Q: What does DFT (PBEsol) give for ScGaO$_3$ (R3m, No. 160)?
A: The V/N is 12 Å^3/atom.

Q: What does DFT (PBEsol) give for NbP (P$\bar{6}$m2, No. 187) (same cell size and shape as WP)?
A: The average nearest-neighbor distance ⟨d$_{NN}$⟩ is 2.448 Å and the average nearest-neighbor distance at the 6-coordinate Nb site is 2.448 Å.

Task: estimate the WC result for a freestanding sheet of MoWS$_3$Se.
Answer: calculated bandgap energy 1.8 eV

Task: estimate the DFT (PBEsol) result for VHfCSi (R3m, No. 160) (P = 5 GPa).
Answer: average Fermi velocity 2.887 10⁵ m/s, degree of spin polarisation around E$_F$ 0.85 % and highest spin magnetic moment among all atomic sites 0.304 μB

Task: estimate the DFT (PBEsol) result for Cu4Mn4PAs3 (Amm2) (+2% biaxial strain in the (001) plane) (remark: not the ground state).
Answer: magnetic moment per atom 1.0 Bohr magnetons per atom

Q: What does DFT (PBEsol) give for InAlAsSb (R3m)?
A: The density ρ is 4.931 g/cc, the average nearest-neighbor distance ⟨d$_{NN}$⟩ is 2.609 Å, the unit cell dimension a is 4.304 Å, the lattice constant c is 21.32 Å and the average nearest-neighbor distance at the 4-coordinate In site is 2.711 Å.

Task: estimate the PET-OMat-S (machine-learned potential) result for Ni$_6$FePt (Fm$\bar{3}$m, No. 225).
Answer: V/N 12 Å^3/atom

Task: estimate the DFT-LDA result for LuKS$_2$ (R$\bar{3}$m, No. 166).
Answer: calculated bandgap energy 1.9 eV
As measured, it has an optical gap of 4.03 eV (at room temperature, by photoluminescence excitation, on Eu-doped single-crystalline platelets).

Task: estimate the DFT (PBEsol) result for θ-Ga$_2$Cu (P4/mmm, No. 123) (biaxial ε$_∥$ = +3%, (001) plane) (remark: doubtful).
Answer: average Fermi velocity 10.58 10⁵ m/s and strain energy 11.35 meV atom⁻¹

Task: estimate the HSE06@PBE result for SrZnSn2O6 (P4/mmm).
Answer: calculated E$_g$^dir 2.570 eV

Q: What does r2SCAN meta-GGA give for HfBaH$_6$ (R$\bar{3}$m, No. 166)?
A: The density of electronic states g(E) within roughly 0.2 eV on either side of the Fermi level is 0.068 states/eV per atom.

Q: What does DFT (PBEsol) give for SnFe$_2$BaO$_6$ (R3, No. 146) (same cell size and shape as BaFe$_2$TiO$_6$)?
A: The highest spin magnetic moment among all atomic sites is 3.597 μB.

Q: What does non-SCC DFTB (tight binding) give for 2H-SiC ((0001) biaxial strain, ε$_∥$ = +1.5%, ε$_⊥$ = 0) (remark: without LO-TO splitting)?
A: The highest-frequency Γ mode without LO–TO splitting is 746 cm^-1.
In experiments on unstrained SiC (3C (zinc blende), F-43m), the highest zone-centre phonon is 797.5 cm⁻¹ (292 K, FTIR reflectance).

Task: estimate the r2SCAN meta-GGA result for WO$_2$ (P4$_2$/mnm, No. 136) (same cell size and shape as GeO$_2$).
Answer: density of electronic states g(E) within roughly 0.2 eV on either side of the Fermi level 0.489 states/eV per atom

Q: What does DFT (PBEsol) give for ordered W$_{0.6}$Mo$_{0.4}$C (Cm, No. 8) (biaxial ε$_∥$ = +1.5%, (100) plane)?
A: The calculated bandgap energy is 0.0 eV.

Q: What does PW91 give for ordered Si$_{0.5}$Ge$_{0.5}$ (Pm, No. 6) (remark: doubtful)?
A: The conduction-band effective mass is 0.13 m_e.

Q: What does PET-OMat-S (machine-learned potential) give for CrBaO$_2$ (P4/mmm, No. 123)?
A: The V/N is 16 Å^3/atom.

Task: estimate the PET-OMat-S (machine-learned potential) result for Ga$_2$FeGd (Cmmm, No. 65).
Answer: polycrystalline shear modulus in the Voigt-Reuss-Hill approximation 38.11 GPa and Young's modulus (Voigt–Reuss–Hill average) 97.33 GPa

Q: What does DFT-LDA give for Ti$_2$NiCoO$_6$ (R3, No. 146) (remark: not the ground state)?
A: The magnetic moment per atom is 0.5 Bohr magnetons per atom.

Q: What does rigid-ion Morse (force field) give for ordered Ge$_{0.25}$Si$_{0.75}$O$_2$ (C2/m, No. 12) (biaxial ε$_∥$ = +1%, (010) plane)?
A: The V/N is 9 Å^3/atom.

Q: What does DFT-LDA give for AsI$_3$ (R$\bar{3}$, No. 148) (P = 2 GPa) (remark: without LO-TO splitting)?
A: The highest-frequency Γ mode without LO–TO splitting is 213 cm^-1.
Measurements on AsI3 (R-3) at ambient pressure find a highest zone-centre phonon of 216 cm⁻¹ (solid-state vibrational spectra).

Q: What does revTPSS give for L12 GaPt$_3$ (+4.5% strain along [001], no Poisson relaxation) (remark: doubtful)?
A: The strain energy is 30.65 meV atom⁻¹.

Task: estimate the GW (G0W0 from LDA) result for B1 SrO.
Answer: calculated E$_g$^dir 5.443 eV
Experiment gives it a smallest direct gap of 5.79 eV (NaCl type, single crystal, 2 K, direct gap at X point).

Q: What does DFT (PBEsol) give for KFeTe2 (C2/c)?
A: The average nearest-neighbor distance at the 2-coordinate Te site is 2.504 Å.